DFT results

* cerium antimonide in Fm-3m, cubic, (001) in-plane biaxial strain of -1%: LDA magnetic moment 0.51 μB/atom [lab value: unstrained CeSb (field-aligned paramagnetic phase above the 1/3 plateau, Fm-3m): saturation moment per atom 1 μB (single crystal, SQUID magnetometry)]
* Co3Cu3Sb2 in P4mm, tetragonal: PET-OMat-S (machine-learned potential) bulk modulus 124 GPa
* TiZr2S6 in Immm, orthorhombic: MACE-MPA-0 (machine-learned potential) (remark: doubtful: it relaxed to a cell whose proportions differ from the given one's by over 8%) lowest optical phonon at the zone centre (negative if imaginary) 65.30 cm⁻¹
* Mo2S2SeTe in P3m1, +1% biaxial strain in the (0001) plane, other dimensions held: rVV10 energy relative to the unstrained cell 2.707 meV/atom, mean in-plane stress, positive in tension 2.011 GPa
* Hf2TiCrN4 in P2/m, +0.5% biaxial strain in the (100) plane: PBE lattice constant a 5.254 Å, lattice constant b 3.151 Å, lattice constant c 5.451 Å, density 10.06 g/cm³, mean distance to the nearest neighbour 2.177 Å, shortest distance from N to its first shell of neighbours 2.156 Å
* rubidium auride in Pm-3m, cubic: RPBE volume 42.5 Å³/atom [lab value: volume 34.41 Å³/atom (293 K, diffraction)]
* NiInSn in F-43m, cubic: r²SCAN volume 19.6 Å³/atom
* WRe3S4Te4 in P3m1, trigonal: PBE density of states within about 0.4 eV of the Fermi level 0.581 states/eV per atom